DFT results

| formula | symmetry | system | functional | remark | result | measured |
|---|---|---|---|---|---|---|
| MgSiN₂ | - | (110) surface slab, thickness ≈ 10 Å, indices referred to the ordered cell | PBEsol | - | electron affinity 2.73 eV | - |
| zinc-blende InSb | - | (110) surface, slab thickness = 14.1 Å | AM05 | - | electron affinity 4.09 eV | electron affinity = 4.59 eV (single crystal, (110) face, photoelectric threshold minus gap) |
| In2GaAlSb4 | P3m1 | (11-20) surface, 8.9 Å film | PBEsol | - | electron affinity 3.89 eV | - |
| zinc-blende InP | - | - | PBE | - | volume 26.5 Å³ per atom | volume = 25.41 Å³/atom (diffraction) |
| MnMoO₄ | P2/c | tantalum replacing molybdenum (Ta_{Mo}), 1 in every 4 substituted | PBE+U | not the ground state; doubtful | net spin moment of the cell 15 μB | - |
| ordered Ga₀.₅Al₀.₅As | Pmn2₁ | (100) surface, slab thickness = 8.0 Å | LDA | - | electron affinity 4.32 eV | - |
| Al | Fm-3m | (110) surface, 8.5 Å film | rSCAN | - | calculated band gap 0.00 eV | bulk Al (Fm-3m): band gap = 0 eV (a metal, no gap) |
| Hf8N5 | P-4m2 | neutral O interstitial, 26-atom cell, Hf-rich | PBEsol | - | formation energy -4.76 eV | - |
| InSe | Pnnm | - | MACE-MPA-0 (machine-learned potential) | - | formation energy -0.48 eV per atom | InSe (phase not stated): formation enthalpy = -120 kJ/mol |
| Zr₃C₂N | P6₃22 | (10-10) surface, slab thickness = 9.7 Å | r2SCAN+SOC | doubtful: it includes the strain energy of another functional's geometry | surface energy 2.84 J/m² | - |
| Th2AsPTe2 | P-4m2 | - | SevenNet-l3i5 (machine-learned potential) | - | shear modulus (Hill average) 23.32 GPa; Young's modulus (Hill average) 63.12 GPa; energy of mixing from ThAsTe and ThPTe in the P4/nmm structure -1.916 meV/atom; Poisson's ratio (Hill average) 0.354; longitudinal speed of sound in a polycrystal 3.490 km/s; transverse speed of sound in a polycrystal 1.661 km/s | - |
| VTaC₂ | P4/mmm | (110) surface, slab thickness = 10.9 Å | r2SCAN | - | work function 3.84 eV | - |